First-principles data

According to HSE, CsLaTe2(11-20) (No. 160) (11.7 Å film) has a mean nearest-neighbor separation of 3.288 Å, a z_max − z_min of the slab's atomic positions of 10.32 Å and a minimum interatomic distance of 3.069 Å.

According to HSE, WPd2Pt (Fmmm) has a density of states within about 0.4 eV of the Fermi energy of 0.386 states/eV per atom.

According to r²SCAN, Mg2Pd8Pt3(0 1 0) (No. 2) (17.7 Å film) has an E_vac − E_F of 4.44 eV.

At the GGA-PBEsol level, AlCu4Ti2W(0 0 1) (No. 11) (11.3 Å film) shows an E_vac − E_F of 3.66 eV.

According to HSEsol, Co substituting for Fe (8-fold site) in Fe5Ge3 (P63/mcm) (1 in 20) (remark: doubtful: the cells may differ in a second way, such as a distortion that only some of them made, so their differences needn't come from the stated change) has a net spin magnetisation per cell of 49.96 Bohr magnetons.

According to r²SCAN, neutral Cu at an interstitial site (Cu(i)) in AgBiCa (No. 36) (24-atom cell) has a greatest distance moved by any host atom of 2.056 Å.

At the GGA-PBEsol level, AsHfPd(10-10) (No. 189) (17.2 Å film) shows a density of states within about 0.2 eV of the Fermi energy of 0.638 states/eV per atom.

At the GGA-PBEsol level, antiferroelectric CKN(0 0 1) (21.1 Å film) shows a valence band maximum below the vacuum level of 6.37 eV.

At the MGGAC level, neutral interstitial Cr (Cr(i)) in CrCuInS4 (No. 74) (28-atom cell) shows a density of states within about 0.4 eV of the Fermi energy of 0.263 states/eV per atom, a near-E_F spin polarization of 51.57 %, a net spin magnetisation per cell of 14 Bohr magnetons and a largest local magnetic moment (spin contribution) of 2.954 Bohr magnetons.

According to r2SCAN+SOC, Mo4Si3W(1 0 1) (No. 140) (4.4 Å film) (remark: doubtful: it includes the strain energy of another functional's geometry) has an E_surf of 2.31 J m-2.

According to N12, neutral Fe on the As site (Fe(As)) in AsFe3 (No. 223) (32-atom cell, Fe-rich) (remark: doubtful: it includes the strain energy of another functional's geometry) has a formation energy E_f of 0.79 eV.

According to PBEsol+D3, a sheet of InSiTe3 (P-31m) (1 layer) has a valence band maximum below the vacuum level of 5.24 eV.

According to PET-OMat-S (machine-learned potential), a Ba-on-Sr substitution (Ba(Sr)) (site 2 of 2) in As4Cu4Sr3 (No. 164) (1 in 9) has a ΔE_sub of 0.24 eV.

According to HISS, the (001) surface of ZrS2 (Fd-3m) (7.7 Å film) (remark: doubtful: it includes the strain energy of another functional's geometry) has an E_surf of 0.58 J m-2.

According to HSE, Cu substituting for Zn in Ba2ZnNAs (P21/m) (1 in 8) (remark: doubtful) has a ΔE_sub of 1.27 eV.

According to GGA-PBEsol, a W-on-Hf substitution (W(Hf)) in HfN5Ti5 (No. 12) (1 in 4) has a density of states within about 0.4 eV of the Fermi energy of 0.472 states/eV per atom.

At the EV93 level, a (001) film of FeNi2 (about 9 Å thick, with Pt for the outermost Fe) shows a density of states within about 0.2 eV of the Fermi energy of 0.955 states/eV per atom, a near-E_F spin polarization of -54.96 % and a largest local magnetic moment (spin contribution) of 2.841 Bohr magnetons.

At the r²SCAN level, a neutral vacancy on the Br sublattice (V(Br)) in BrLa5Sn3 (No. 193) (36-atom cell) shows an average outward displacement of the defect's nearest neighbors of -0.112 Å and a greatest distance moved by any host atom of 0.135 Å.

At the r²SCAN level, CuIr2Zn5 (No. 139) shows a lattice parameter a of 5.341 Å and a unit cell dimension c of 7.456 Å.

According to r²SCAN, HfPtSe3Te (No. 8) has a density of states within about 0.4 eV of the Fermi energy of 0.173 states/eV per atom.

According to GGA-PBEsol, Cd3HgS10Zn6 (No. 6) has a m_e* of 0.13 mₑ.

At the r2SCAN+SOC level, Ge2LaPt(0 0 1) (No. 63) (11.0 Å film) (remark: doubtful: it includes the strain energy of another functional's geometry) shows an E_surf of 1.01 J m-2.

At the HSE level, SnYbZn(10-10) (No. 186) (4.0 Å film) (remark: doubtful: it includes the strain energy of another functional's geometry) shows an E_surf of 0.97 J m-2.

At the SevenNet-0+D3(BJ) (machine-learned potential) level, a neutral vacancy on the In sublattice (V(In)) (site 1 of 7) in As4In7PSb2 (No. 160) (42-atom cell, from the pure elements) shows a formation energy E_f of 2.17 eV.

As measured, MnO3Ti (R-3) has a volume of 10.89 Å³/atom (diffraction). According to rigid-ion Morse (force field), perovskite MnO3Ti (remark: not the ground state) has a V/N of 10.6 Å^3/atom.

At the GGA-PBEsol level, CoGeMg(1 0 0) (No. 129) (13.4 Å film) shows an E_vac − E_F of 4.34 eV.

At the TM level, purple plague (Al2Au) shows a density of states within about 0.4 eV of the Fermi energy of 0.297 states/eV per atom.

At the rev-vdW-DF2 level, a neutral vacancy on the Cu sublattice (V(Cu)) (site 4 of 5) in AuCu7Sn8 (No. 10) (32-atom cell, from the pure elements) (remark: doubtful: it includes the strain energy of another functional's geometry) shows a formation energy E_f of 0.07 eV.

According to r²SCAN, N5Ti6(1 1 0) (No. 12) (8.5 Å film) has a mean nearest-neighbor separation of 1.990 Å, a z_max − z_min of the slab's atomic positions of 7.550 Å and a minimum interatomic distance of 1.912 Å.

According to HSE, CdHg4SSe4(0 1 0) (No. 44) (4.3 Å film) has a calculated energy band gap of 1.95 eV.

According to GGA-PBEsol, a Sn-on-Sb substitution (Sn(Sb)) in AsCdSbSr2 (No. 36) (1 in 6) has a calculated highest occupied to lowest unoccupied eigenvalue gap of 0.000 eV.

At the GGA-PBEsol level, a Nb-on-vanadium substitution (Nb(V)) in paramontroseite O2V (1 in 8) shows a ΔE_sub of -0.71 eV.